| Compound | Space group | lab value | Theory | Result |
|---|---|---|---|---|
| lutetium actinium scandium oxide (LuAc2ScO6) | No. 12 | - | HSE06 | calculated direct gap E_g^dir 4.05 eV; crystallographic density D_x 8.80 g cm⁻³; energy above the convex hull of competing phases 138 meV per atom |
| copper titanium selenide (Cu4TiSe4) | No. 215 | smallest direct gap 1.35 eV (cubic, Cu-disordered, powder, UV-Vis spectrophotometry) | HSE06 | calculated direct gap E_g^dir 2.28 eV |
| strontium copper titanium oxide (Sr2CuTiO5) | No. 99 | - | r2SCAN+U | calculated direct gap E_g^dir 1.26 eV |
| rubidium gallium hydride (RbGaH2) | No. 63 | - | HSE06 | calculated direct gap E_g^dir 1.60 eV; crystallographic density D_x 3.19 g cm⁻³; energy above the convex hull of competing phases -34 meV per atom |